CoPd₂Ni intermetallic in Pmmm by EAM (force field) -> mean atomic volume 13.2 Å^3/atom
Ge in C2/m by GFN1-xTB (tight binding) -> mean atomic volume 25.2 Å^3/atom; vs lab value: Ge (Fd-3m): volume = 22.63 Å³/atom (298 K, diffraction)